DFT-PBEsol predicts that SnSi5C6 (P3m1) has a lattice constant a of 3.158 Å, a lattice constant c of 15.57 Å, a density of 4.088 g/cm³, a mean distance to the nearest neighbour of 1.896 Å, a shortest distance from C to its first shell of neighbours of 1.841 Å and a longest distance from C to its first shell of neighbours of 2.048 Å.
DFT-PBE predicts that AgTlSn2As4 (I-4) (at 3 GPa) has a lattice constant a of 6.099 Å, a lattice constant c of 11.98 Å, a density of 6.330 g/cm³, a mean distance to the nearest neighbour of 2.584 Å and a mean distance from the Ag site to its 4 nearest neighbours of 2.541 Å.
DFT-PBEsol predicts that MgZnO2 (Pmn21) (-2% biaxial strain in the (001) plane) has a lattice constant a of 3.204 Å, a lattice constant b of 5.495 Å, a lattice constant c of 5.282 Å, a density of 4.346 g/cm³, a mean distance to the nearest neighbour of 1.954 Å and a shortest distance from Zn to its first shell of neighbours of 1.958 Å.
DFT-PBEsol predicts that BaCaHf2O6 (Pmm2) has a lattice constant a of 4.098 Å, a lattice constant b of 5.801 Å, a lattice constant c of 5.870 Å, a density of 7.501 g/cm³ and a mean distance to the nearest neighbour of 2.147 Å.
DFT-PBE predicts that NiPb3P4 (I-42m) has a lattice constant a of 5.925 Å, a lattice constant c of 11.91 Å, a density of 6.387 g/cm³, a mean distance to the nearest neighbour of 2.387 Å, a shortest distance from Pb to its first shell of neighbours of 2.713 Å and a longest distance from Pb to its first shell of neighbours of 2.741 Å.
PBE+D3(BJ) predicts that VAsBr (P3m1) (+2% uniaxial strain along [1-100]) has a lattice constant a of 3.384 Å, a lattice constant c of 5.990 Å, a density of 5.805 g/cm³, a mean distance to the nearest neighbour of 2.491 Å, a shortest distance from As to its first shell of neighbours of 2.457 Å and a longest distance from As to its first shell of neighbours of 2.476 Å.
DFT-PBEsol predicts that CaAgZn (C2/m) (+1.5% biaxial strain in the (001) plane) has a lattice constant a of 10.71 Å, a lattice constant b of 4.620 Å, a lattice constant c of 7.212 Å, a density of 5.497 g/cm³, a mean distance to the nearest neighbour of 2.784 Å and a shortest distance from Ca to its first shell of neighbours of 3.104 Å.
DFT-PBE gives alpha-HFeO2 (+1.5% biaxial strain in the (001) plane) (remark: not the ground state) a lattice constant a of 10.08 Å, a lattice constant b of 3.053 Å, a lattice constant c of 4.622 Å, a density of 4.148 g/cm³, a mean distance to the nearest neighbour of 1.424 Å and a shortest distance from O to its first shell of neighbours of 1.004 Å. When HFeO2 (Pnma) is measured, a = 9.951, b = 3.018, c = 4.598 Å (273 K, diffraction, on the paper's own axes). When unstrained HFeO2 (goethite, Pnma) is measured, the density is 4.37 g/cm³.
DFT-PBE gives ScTaMo2 (P2/m) a lattice constant a of 2.838 Å, a lattice constant b of 4.479 Å, a lattice constant c of 5.563 Å, a density of 9.914 g/cm³, a mean distance to the nearest neighbour of 2.768 Å and a β of the conventional cell of 98.21 °.
PBE+D3(BJ) predicts that PbF4 (lead tetrafluoride) (I4/mmm) (at 4 GPa) has a lattice constant a of 4.274 Å, a lattice constant c of 7.507 Å, a density of 6.857 g/cm³, a mean distance to the nearest neighbour of 2.043 Å, a longest distance from F to its first shell of neighbours of 2.137 Å and a change in volume of -11.04 %. As measured, PbF4 (I4/mmm) at ambient pressure has a = 4.247, c = 8.028 Å. As measured, PbF4 (tetragonal, I4/mmm) at ambient pressure has a density of 6.7 g/cm³ (298 K).
DFT-PBE gives InN (indium nitride) (F-43m) (+1% uniaxial strain along [111]) a lattice constant a of 5.048 Å, a density of 6.654 g/cm³, a mean distance to the nearest neighbour of 2.184 Å, a shortest distance from In to its first shell of neighbours of 2.184 Å, a longest distance from In to its first shell of neighbours of 2.191 Å and a mean transverse strain of -0.234 %. As measured, unstrained InN (3C, F-43m) has a = 4.98 Å (298 K). As measured, unstrained InN (cubic, F-43m) has a density of 6.97 g/cm³ (X-ray).
rev-vdW-DF2 predicts that TaReS4 (P-6m2) (at 2 GPa) has a lattice constant a of 3.257 Å, a lattice constant c of 11.60 Å, a density of 7.721 g/cm³, a mean distance to the nearest neighbour of 2.428 Å and a mean distance from the Ta site to its 6 nearest neighbours of 2.458 Å.
DFT-PBEsol predicts that Ag2NiSn (P4/nmm) (-4.5% biaxial strain in the (001) plane) has a lattice constant a of 4.001 Å, a lattice constant c of 7.967 Å, a density of 10.23 g/cm³, a mean distance to the nearest neighbour of 2.690 Å, a shortest distance from Ag to its first shell of neighbours of 2.732 Å and a longest distance from Ag to its first shell of neighbours of 3.520 Å.
DFT-r2SCAN predicts that VNbO4 (Cmmm) (+3% biaxial strain in the (001) plane) has a lattice constant a of 6.767 Å, a lattice constant b of 6.877 Å, a lattice constant c of 2.969 Å, a density of 4.997 g/cm³, a mean distance to the nearest neighbour of 2.002 Å and a shortest distance from V to its first shell of neighbours of 2.010 Å.
PBE+U predicts that KNiGaF6 (Imma) has a lattice constant a of 7.189 Å, a lattice constant b of 7.374 Å and a lattice constant c of 10.30 Å.
DFT-PBEsol predicts that yavapaiite-type BaMoP2O8 (+2% uniaxial strain along [001]) has a lattice constant a of 8.371 Å, a lattice constant b of 5.231 Å, a lattice constant c of 7.923 Å, a density of 4.062 g/cm³, a mean distance to the nearest neighbour of 1.682 Å and a shortest distance from Ba to its first shell of neighbours of 2.810 Å. As measured, BaMoP2O8 (C2/m) has a = 8.178, b = 5.278, c = 7.802 Å (2 K, high-resolution neutron powder diffraction, on the paper's own axes).
DFT-r2SCAN predicts that CsGeI3 (P4/mbm) (remark: doubtful: differences from other cells or methods may come from unequal k-meshes, smearings or other settings) has a lattice constant a of 8.395 Å, a lattice constant c of 5.982 Å, a density of 4.618 g/cm³ and a mean distance to the nearest neighbour of 3.207 Å.
DFT-PBEsol predicts that InAlO3 (R3m) has a lattice constant a of 3.246 Å, a lattice constant c of 17.96 Å, a density of 5.768 g/cm³ and a mean distance to the nearest neighbour of 1.939 Å.
DFT-PBE predicts that HfZrO4 (Pmmn) has a lattice constant a of 3.605 Å, a lattice constant b of 3.606 Å, a lattice constant c of 10.51 Å, a density of 8.113 g/cm³, a mean distance to the nearest neighbour of 2.071 Å and a shortest distance from O to its first shell of neighbours of 2.066 Å.
DFT-r2SCAN gives MnGa2PbO6 (R-3) (at 3 GPa) a lattice constant a of 5.388 Å, a lattice constant c of 13.88 Å, a density of 7.104 g/cm³, a mean distance to the nearest neighbour of 1.959 Å and a mean distance from the Mn site to its 6 nearest neighbours of 1.901 Å.
DFT-PBE gives alpha-NaAlO2 (R-3m) a lattice constant a of 2.900 Å, a lattice constant c of 16.08 Å, a density of 3.487 g/cm³, a mean distance to the nearest neighbour of 2.058 Å, a shortest distance from Al to its first shell of neighbours of 1.956 Å and a longest distance from Al to its first shell of neighbours of 1.956 Å. As measured, NaAlO2 (R-3m) has a = 2.868, c = 15.88 Å (α-NaFeO2 type) and a density of 3.61 g/cm³ (α-NaFeO2 type, high-pressure form, synthesised at 110 kbar and 900 C).
DFT-PBE predicts that Ti3NbO8 (P2/m) (+3% biaxial strain in the (100) plane) has a lattice constant a of 4.543 Å, a lattice constant b of 3.072 Å, a lattice constant c of 9.701 Å, a density of 4.471 g/cm³, a mean distance to the nearest neighbour of 1.988 Å and a shortest distance from O to its first shell of neighbours of 1.948 Å.
DFT-r2SCAN predicts that V2MoS6 (P42/mnm) has a lattice constant a of 5.737 Å, a lattice constant c of 9.727 Å, a density of 4.048 g/cm³, a mean distance to the nearest neighbour of 2.272 Å, a shortest distance from Mo to its first shell of neighbours of 2.369 Å and a longest distance from Mo to its first shell of neighbours of 2.498 Å.
DFT-PBEsol gives TaNi3 (Pmmn) (-1.2% uniaxial strain along [001]) a lattice constant a of 4.209 Å, a lattice constant b of 5.066 Å, a lattice constant c of 4.439 Å, a density of 12.53 g/cm³, a mean distance to the nearest neighbour of 2.487 Å and a shortest distance from Ni to its first shell of neighbours of 2.474 Å. In the lab, TaNi3 (Pmmn) shows a = 4.24, b = 5.1, c = 4.52 Å (diffraction, on the paper's own axes).